SrMg2Au2Ga2 (R-3m); DFT (r2SCAN); modulus of elasticity in shear 31.0 GPa; modulus of elasticity in tension 79.8 GPa; Poisson's ratio σ 0.29; theoretical density 7.26 g/cm3; bulk modulus 58.2 GPa; elastic anisotropy (universal index) 0.63
Ca2MnF6 (P42/mnm); r²SCAN+U; E_above_hull 60 meV per atom; theoretical density 3.08 g/cm3
CsRb2TcBr8 (P2/m); r²SCAN+rVV10; mean Bader charge on cesium atoms 0.88 e; mean Bader charge on rubidium atoms 0.84 e; mean Bader charge on technetium atoms 1.43 e; mean Bader charge on bromine atoms -0.50 e
Tl2Te3 (C2/c); r²SCAN+rVV10; E_above_hull 0.0 meV per atom; cohesive energy 2.67 eV per atom; theoretical density 7.88 g/cm3; ΔE_f with SOC -0.174 eV per atom; vs measured: formation enthalpy = -90.2 kJ/mol (at 298 K, by electromotive force measurements); Tl2Te3 (monoclinic, Cc): density = 7.988 g/cm³ (X-ray density, X-ray diffraction)